- monoclinic GaAlAsP (Cc, monoclinic): hybrid DFT (HSE06) theoretical minimum vertical gap between the valence and conduction bands 2.13 eV
- orthorhombic sodium monouranate (Pccn, orthorhombic): hybrid DFT (HSE06) theoretical minimum vertical gap between the valence and conduction bands 4.03 eV
- orthorhombic ZnGaAsS (Pmn21, orthorhombic): hybrid DFT (HSE06) theoretical minimum vertical gap between the valence and conduction bands 2.01 eV
- rock-salt baria: hybrid DFT (HSE06) theoretical minimum vertical gap between the valence and conduction bands 3.32 eV [lab value: smallest direct gap 3.98 eV (NaCl type, single crystal, 2 K, direct gap at X point)]
- monoclinic YDS (P21/m, monoclinic): hybrid DFT (HSE06) theoretical minimum vertical gap between the valence and conduction bands 7.20 eV, theoretical Eg^SOC 7.09 eV, mass density 4.06 g/cm^3, formation energy with respect to competing phases 11 meV per atom [lab value: Y2Si2O7 (β, C2/m): density 4.02 g/cm³ (theoretical (X-ray) density)]
- orthorhombic Li4Ca(BO3)2 (Pnnm, orthorhombic): hybrid DFT (HSE06) theoretical minimum vertical gap between the valence and conduction bands 6.69 eV
- monoclinic gadolinium orthoborate (C2/c, monoclinic): hybrid DFT (HSE06) theoretical minimum vertical gap between the valence and conduction bands 7.01 eV
- half-Heusler titanium nickel stannide (F-43m, cubic): hybrid DFT (HSE06) theoretical minimum vertical gap between the valence and conduction bands 1.59 eV
- monoclinic SiSeS (P21/c, monoclinic): HSE06+D3 theoretical minimum vertical gap between the valence and conduction bands 3.39 eV, theoretical Eg^SOC 3.36 eV, mass density 3.31 g/cm^3, formation energy with respect to competing phases 1 meV per atom [lab value: SiSeS (phase not stated): density 2.67 g/cm³ (orthorhombic, shock-synthesised, X-ray density)]
- cubic ruthenium tetraoxide (P-43n, cubic): hybrid DFT (HSE06) theoretical minimum vertical gap between the valence and conduction bands 3.56 eV
- hexagonal yttrium indate (P63/mmc, hexagonal): hybrid DFT (HSE06) theoretical minimum vertical gap between the valence and conduction bands 4.01 eV
- orthorhombic K2Cu(CO3)2 (Fdd2, orthorhombic): hybrid DFT (HSE06) theoretical minimum vertical gap between the valence and conduction bands 4.06 eV
- LiZn2InSe4 (I-42m): hybrid DFT (HSE06) theoretical minimum vertical gap between the valence and conduction bands 2.50 eV
- tetragonal Cu2MgSnTe4 (I-4, tetragonal): hybrid DFT (HSE06) theoretical minimum vertical gap between the valence and conduction bands 0.80 eV
- cubic Zr3WN6 (Ia-3, cubic): hybrid DFT (HSE06) theoretical minimum vertical gap between the valence and conduction bands 1.86 eV
- monoclinic Ta3NbV4O20 (Pm, monoclinic): hybrid DFT (HSE06) theoretical minimum vertical gap between the valence and conduction bands 3.50 eV, theoretical Eg^SOC 3.46 eV
- orthorhombic CaLa3MgAlO8 (Amm2, orthorhombic): hybrid DFT (HSE06) theoretical minimum vertical gap between the valence and conduction bands 4.36 eV, theoretical Eg^SOC 4.27 eV, mass density 5.91 g/cm^3, formation energy with respect to competing phases 44 meV per atom
- cubic barium metastannate (Pm-3m, cubic): hybrid DFT (HSE06) theoretical minimum vertical gap between the valence and conduction bands 3.08 eV [lab value: smallest direct gap 3.1 eV (cubic perovskite, single crystal, optical transmission)]
- orthorhombic BaSCl (Immm, orthorhombic): hybrid DFT (HSE06) theoretical minimum vertical gap between the valence and conduction bands 3.43 eV
- tetragonal Be2SnGeAs4 (I-4, tetragonal): hybrid DFT (HSE06) theoretical minimum vertical gap between the valence and conduction bands 1.61 eV, mass density 5.05 g/cm^3, formation energy with respect to competing phases 10 meV per atom
- triclinic Cs2Ni2CoSe4 (P-1, triclinic): hybrid DFT (HSE06) theoretical minimum vertical gap between the valence and conduction bands 2.22 eV, mass density 4.84 g/cm^3, formation energy with respect to competing phases 75 meV per atom
- orthorhombic Ti2VO4 (Fdd2, orthorhombic): HSEsol theoretical minimum vertical gap between the valence and conduction bands 1.24 eV, mass density 4.93 g/cm^3, formation energy with respect to competing phases 25 meV per atom
- orthorhombic CdAlAsSe (Pmn21, orthorhombic): hybrid DFT (HSE06) theoretical minimum vertical gap between the valence and conduction bands 1.97 eV
- hexagonal LiSrAsO4 (P61, hexagonal): hybrid DFT (HSE06) theoretical minimum vertical gap between the valence and conduction bands 6.13 eV
- TlInSe2 (R-3m): hybrid DFT (HSE06) theoretical minimum vertical gap between the valence and conduction bands 1.09 eV [lab value: TlInSe2 (TlSe type, I4/mcm): smallest direct gap 1.36 eV (single crystal, forbidden direct transition, extrapolated to zero pressure, optical absorption)]
- rhombohedral thallium indium sulfide (R-3m, rhombohedral): hybrid DFT (HSE06) theoretical minimum vertical gap between the valence and conduction bands 1.87 eV [lab value: TlInS2 (monoclinic layered, C2/c): smallest direct gap 2.28 eV (300 K, optical measurements)]
- monoclinic Cu2HgGeSe3S (Cm, monoclinic): hybrid DFT (HSE06) theoretical minimum vertical gap between the valence and conduction bands 0.65 eV, theoretical Eg^SOC 0.60 eV
- orthorhombic Cs2PdAs2 (Cmcm, orthorhombic): hybrid DFT (HSE06) theoretical minimum vertical gap between the valence and conduction bands 1.79 eV, theoretical Eg^SOC 1.41 eV
- cubic perovskite strontium manganese trioxide: DFT (r2SCAN) theoretical minimum vertical gap between the valence and conduction bands 0.96 eV [lab value: SrMnO3 (4H hexagonal perovskite, P63/mmc): band gap 2.5 eV (film, UV-Vis transmission)]
- aluminate sodalite Ca4Al6O12S: hybrid DFT (HSE06) theoretical minimum vertical gap between the valence and conduction bands 4.95 eV
- rhombohedral AlVO3 (R3c, rhombohedral): r2SCAN+U theoretical minimum vertical gap between the valence and conduction bands 1.42 eV
- SrCa2Sb2 (P-3m1): hybrid DFT (HSE06) theoretical minimum vertical gap between the valence and conduction bands 2.38 eV